Simulation summary

1. Ba6As3O2 (I4/mmm): r2SCAN+rVV10 calculated energy gap 0.00 eV
2. nickel titanium silicide Ni2TiSi (Fm-3m): r²SCAN shear modulus μ 41 GPa, Young's modulus (Y) 115 GPa
3. K2SrP4O12 (I-4): HSE calculated direct band gap 7.70 eV
4. uranium niobium carbide U3NbC4 (Pm-3m): r2SCAN+rVV10 γ (most stable face and termination) 1.91 J m⁻², electron work function for the energetically most favorable surface orientation and termination 2.20 eV
5. Co-Pt compound Co7Pt (Fm-3m), (111) surface plane: r²SCAN surface formation energy 2.12 J m⁻²
6. PdPt4 (Immm): r²SCAN (remark: the magnetic order is undecided) largest local moment 0.32 μ_B, volume magnetization μ0M 0.21 T, absolute value of the spin polarization at EF 18 %, energy of the lowest non-ferromagnetic order relative to the ferromagnetic state 2 meV per magnetic atom
7. BaZrTeO6 (P312), elements: metals: r²SCAN energy cost of the most favourable interchange of two atoms of different species 0.31 eV
8. MnTaOF5·4H2O (P21): r2SCAN+U+rVV10 (remark: the magnetic order is undecided) largest local moment 4.20 μ_B, volume magnetization μ0M 0.29 T, energy of the lowest non-ferromagnetic order relative to the ferromagnetic state -1 meV per magnetic atom
9. magnesium palladium selenide MgPd5Se (P4/mmm): r²SCAN volumetric mass density 9.44 g/cm^3, decomposition energy ΔEd (compound minus competing phases) -13 meV atom⁻¹, cohesive energy 3.97 eV/atom, density of states at the Fermi level 0.35 per eV per atom
10. PrNiIn (P-62m): r²SCAN formation enthalpy -0.48 eV/atom
11. Mg-Ga-Sn compound Mg5GaSn (C2/m): r²SCAN volumetric mass density 3.41 g/cm^3, decomposition energy ΔEd (compound minus competing phases) 29 meV atom⁻¹, cohesive energy 2.25 eV/atom, density of states at the Fermi level 0.22 per eV per atom
12. zinc ruthenium oxide Zn15RuO16 (P1): r²SCAN bulk modulus 143 GPa
13. barium tin nitride Ba3SnN (P4/mmm), (111) surface plane: r²SCAN E_vac − EF 2.58 eV
14. HfTeO5 (Cc): the study of doping limits (r2SCAN, against HSE06's band edges) p-type Fermi-level pinning energy above the valence-band maximum 1.47 eV, n-type doping limit below the conduction band minimum 0.52 eV
15. Li-Rh-In compound LiRhIn2 (Fm-3m), (331) surface plane: r²SCAN (remark: perhaps lowered by a distortion) surface formation energy 0.95 J m⁻²
16. ZrSiS (P4/nmm): GGA-PBEsol V/N 16.6 Å³/atom; vs expt.: volume = 16.86 Å³/atom (diffraction)